crystal; space group; system; theory; computed energy gap [eV]; observed
α-PbO2-type titanium dioxide; -; (010) biaxial strain, ε∥ = +2.4%, ε⊥ = 0; RPBE; 2.4; TiO2 (Pbcn): band gap 3.18 eV (powder, nanostructure, valence-loss EELS and UV-VIS diffuse reflectance)
TiZr₃SSe₇; P3m1, #156; -; DFT (LDA); 0.0; -